{"formula": "MoNbRuCu", "sg": "P2/m", "case": "on the lattice of TaNbRuCu", "xc": "BEEF-vdW", "N(E) within ~0.2 eV of E_F [states/eV per atom]": 0.883, "average electron speed at the Fermi level [10⁵ m/s]": 3.825}
{"formula": "AuGeSb", "sg": "No. 156", "xc": "optB86b-vdW", "formation enthalpy [eV per atom]": 0.0}
{"formula": "wurtzite zinc oxide", "case": "biaxial ε_∥ = -3%, (10-10) plane", "xc": "HSE", "calculated bandgap energy [eV]": 2.5, "experimental value": "unstrained ZnO (P63mc): band gap = 3.4 eV"}
{"formula": "RbSnH", "sg": "No. 11", "case": "in the KSnH lattice", "xc": "PBEsol+SOC", "remark": "without LO-TO splitting", "ω_max(Γ) [cm⁻¹]": 1504}
{"formula": "MgHfCuZn", "sg": "No. 44", "xc": "r²SCAN", "cell volume per atom [Å³ per atom]": 16}
{"formula": "La3LuO6", "sg": "No. 156", "case": "at 5 GPa", "xc": "r²SCAN", "calculated direct band gap [eV]": 4.394}
{"formula": "HgAsP", "sg": "No. 156", "xc": "vdW-DF2", "cell volume per atom [Å³ per atom]": 30}
{"formula": "Ca2NiAuIn4", "sg": "No. 38", "xc": "HSE", "cell volume per atom [Å³ per atom]": 23}